r2SCAN+D3(BJ)-ATM run on orthorhombic Ca₃GaAl₂Sb in No. 44 finished: density of states within about 0.2 eV of the Fermi level = 0.305 states/eV per atom
DFT-LDA run on NiAl2 in Immm, (001) surface, 12.0 Å film finished: density of states within about 0.2 eV of the Fermi level = 0.481 states/eV per atom
HSEsol run on In2AlPAs2 in P3m1, (11-20) surface, 8.4 Å film finished: theoretical band gap = 1.86 eV
GGA-PBEsol run on 9R-ZnS (11-20), 7.6 Å slab finished: surface energy = 0.48 J/m²
GGA-PBE run on rhombohedral CrPI in No. 160 finished: net moment = 0.67 μB per atom
GGA-PBE run on orthorhombic Li₄AlTaO₆ in No. 38, neutral Al on the Li site (AlLi) (5-fold site), supercell of 36 atoms finished: net spin moment of the cell = 2 μB, largest spin moment on one atom = 0.638 μB
GGA-PBEsol run on trigonal Co₂NiSi₆ in No. 164, substitutional Al impurity at the Ni site (AlNi), 1/4 substitution finished: lattice constant a = 3.798 Å, lattice constant c = 9.313 Å, mean distance from the doped site to its 8 nearest neighbours = 2.488 Å, change in volume per atom = 2.575 %
HSE06 hybrid DFT run on icosahedral boron arsenide (B₆As), (0001) facet, 7.9 Å slab finished: theoretical smallest direct gap = 2.240 eV [expt.: B6As (R-3m): smallest direct gap 3.46 eV (film, room-temperature spectroscopic ellipsometry)]
GGA-PBEsol run on monoclinic Ca₃MnO₄ in No. 12 finished: lattice constant a = 10.91 Å, lattice constant b = 3.312 Å, lattice constant c = 5.731 Å, density = 3.893 g/cm³, mean distance to the nearest neighbour = 2.304 Å, β of the conventional cell = 99.73 °
DFT-LDA run on orthorhombic Cd₃ZnS₃Se in No. 46, neutral S on the Se site (SSe), 32-atom simulation cell, with respect to the elemental phases (remark: doubtful: it includes the strain energy of another functional's geometry) finished: defect formation energy = -0.32 eV
GGA-PBE run on monoclinic MgPb₄SnS₆ in No. 10 (remark: doubtful: the gap is so narrow that the bands may be crossed or inverted) finished: theoretical smallest direct gap = 0.088 eV
GGA-PBEsol run on monoclinic Sc₃Zn₂InO₈ in No. 8, neutral Sc monovacancy (VSc) (site 1 of 3), supercell of 28 atoms finished: mean outward shift of the defect site's first shell of neighbours = 0.238 Å, largest shift of a host atom = 0.679 Å
rev-vdW-DF2 run on monoclinic Sn₂Ge₂SSe₃ in No. 6, ultrathin sheet, 1-layer finished: mean distance to the nearest neighbour = 2.591 Å, height between the outermost atoms = 8.341 Å, lattice constant a = 4.006 Å, lattice constant b = 4.392 Å
GGA-PBE run on monoclinic Fe₂CoNiB₄ in No. 6 finished: density of states within about 0.4 eV of the Fermi level = 0.569 states/eV per atom, spin polarisation near the Fermi level = -37.69 %, largest spin moment on one atom = 0.855 μB
GGA-PBE run on Ta2NbCN2 in P1, neutral C vacancy, 36-atom cell finished: mean outward shift of the defect site's first shell of neighbours = 0.023 Å, largest shift of a host atom = 0.068 Å
PET-OMAD-S (machine-learned potential) run on monoclinic ordered Ta₀.₅Nb₀.₅N in No. 7 finished: volume = 10.7 Å³ per atom
GGA-PBEsol run on cristobalite-type BPO₄ in No. 82 finished: volume = 10.7 Å³ per atom [expt.: volume 10.38 Å³/atom (diffraction)]
r2SCAN+D3(BJ) run on trigonal Se in P3121 (remark: doubtful) finished: lattice constant a = 4.318 Å [expt.: a = 4.366, c = 4.959 Å (grey hexagonal)]
PET-OMat-S (machine-learned potential) run on trigonal Sn₂Si₃C₄Ge (11-20) in No. 156, 6.9 Å slab finished: surface energy = 1.13 J/m²
DFT-LDA run on cubic HgTe in No. 216 finished: volume = 33.6 Å³ per atom [expt.: volume 33.50 Å³/atom (diffraction)]
rigid-ion Morse (force field) run on tetragonal SnO₂ (100) in No. 137, 10.8 Å slab finished: surface energy = 1.79 J/m²
AM05 run on tetragonal RuO₂ in No. 136, neutral O monovacancy (VO), supercell of 24 atoms finished: density of states within about 0.4 eV of the Fermi level = 0.693 states/eV per atom
GGA-PBE run on calcite-type ScBO₃, substitutional Be impurity at the B site (BeB), 1/6 substitution finished: largest spin moment on one atom = 0.130 μB
MACE-MPA-0 (machine-learned potential) run on trigonal SnSSe in No. 164, substitutional As impurity at the Se site (AsSe), 1/8 substitution (remark: doubtful: it includes the strain energy of another functional's geometry) finished: substitution energy = 1.41 eV
MACE-MPA-0 (machine-learned potential) run on trigonal SbPbAsO₆ (11-20) in No. 149, 5.2 Å slab finished: surface energy = 0.59 J/m²
rev-vdW-DF2 run on tetragonal PbO finished: volume = 20.5 Å³ per atom [expt.: volume 19.83 Å³/atom (295 K, diffraction)]
GGA-PBEsol run on Ge (001), slab thickness 5.7 Å, H-passivated finished: electron affinity = 3.27 eV
HSE03 run on 3R-MoSSe in R3m, sheet, 1 layer (remark: doubtful) finished: electron affinity = 3.50 eV
GGA-PBEsol run on orthorhombic CuSe₂ (100) in No. 58, 7.5 Å slab finished: mean distance to the nearest neighbour = 2.369 Å, distance between the film's outermost nuclei = 6.854 Å, shortest distance between two atoms = 2.350 Å
optB86b-vdW run on PdCo2Si6 in P-3m1, (10-10) surface, 6.5 Å film finished: work function = 5.09 eV
r2SCAN meta-GGA run on rhombohedral CoRu (11-20) in No. 166, 9.0 Å slab (remark: doubtful) finished: work function = 4.42 eV
DFT-LDA run on L11 PtPd in R-3m, (11-20) surface, 9.8 Å film finished: density of states within about 0.2 eV of the Fermi level = 2.052 states/eV per atom